DFT results

Nb4TiCN4 (#160)
functional: r2SCAN+D3(BJ)-ATM
atomic volume: 10.5 Å3/atom

SrAg2Al2 (#139)
functional: revPBE
electronic DOS in a window of about ±0.2 eV centered on the Fermi energy: 0.463 states/eV per atom

AgAu3Cu2Sn2 (#6), under biaxial strain of -1.5% in the (001) plane
functional: PBE
electronic DOS in a window of about ±0.2 eV centered on the Fermi energy: 0.324 states/eV per atom
strain energy: 2.474 meV/atom
average in-plane stress (tensile positive): -1.448 GPa

MgCd2S2Se (#156), -2.4% biaxial strain in (11-20), no Poisson relaxation
functional: MACE-MPA-0 (machine-learned potential)
remark: without LO-TO splitting
highest Γ-point phonon frequency: 346 cm⁻¹

CdNi2Br6, 2D sheet, uniaxially strained in-plane by +2%, normal to a shortest lattice vector
functional: PBE+U
electron affinity χ: 4.37 eV

TiCoCuAl (P4mm)
functional: PET-OMat-S (machine-learned potential)
elastic stiffness constant C44: 85.25 GPa
polycrystalline Poisson's ratio ν (Hill average): 0.315
polycrystalline P-wave velocity: 5.863 km/s
polycrystalline transverse sound velocity: 3.047 km/s
θ_D^el: 430.3 K

rutile niobium dioxide
functional: PET-OMat-S (machine-learned potential)
atomic volume: 12.3 Å3/atom
experiment: NbO2 (I41/a): volume 11.59 Å³/atom (diffraction)

Sb2S3 (antimony trisulfide) (#166), +1.5% biaxial strain in (0001), no Poisson relaxation
functional: PBEsol+D3(BJ)
calculated lowest direct band-gap energy E_dir: 0.166 eV
experiment: unstrained Sb2S3 (Pnma): smallest direct gap 1.72 eV (single crystal, optical absorption)

ZrWTe8 (#89)
functional: PET-MAD-S 1.6 (machine-learned potential)
remark: without LO-TO splitting
highest Γ-point phonon frequency: 192 cm⁻¹

ordered Sn0.5Ge2.5N4 (#166)
functional: PBE
hole effective mass m_h* harmonically averaged over directions: 0.827 m0

Ag3In (#164), under biaxial strain of +2.4% in the (0001) plane
functional: WC
calculated electronic band gap: 0.00 eV

K2CdSe2O6 (R-3m)
functional: r2SCAN
calculated lowest direct band-gap energy E_dir: 4.599 eV

YScGa2O6 (#14), under biaxial strain of -2% in the (001) plane
functional: PBEsol
average electron effective mass: 0.39 m0

BSb (boron antimonide), 2D sheet, +1% equibiaxial in-plane strain
functional: PBE
electron affinity χ: 4.29 eV

LaAgO2 (#166)
functional: r2SCAN
remark: doubtful
hole effective mass m_h* harmonically averaged over directions: 2.721 m0

ZrRuN2 (#123)
functional: HSE06
largest on-site spin moment: 0.243 Bohr magnetons